Calculated properties

Formula	Method	Largest share of its atoms other than O and H that dissolve or leave as gas at pH 7 from −0.7 to 0.7 V [%]	Volume of the solids with oxygen that it turns into where it is least stable at pH 7 from −0.7 to 0.7 V, over its own	Largest driving force to decompose in water at pH 7 from −0.7 to 0.7 V [eV per atom]
α-Bi2Se3	a Pourbaix diagram (r²SCAN+rVV10, with tabulated energies of ions and oxides)	60	0.0	0.81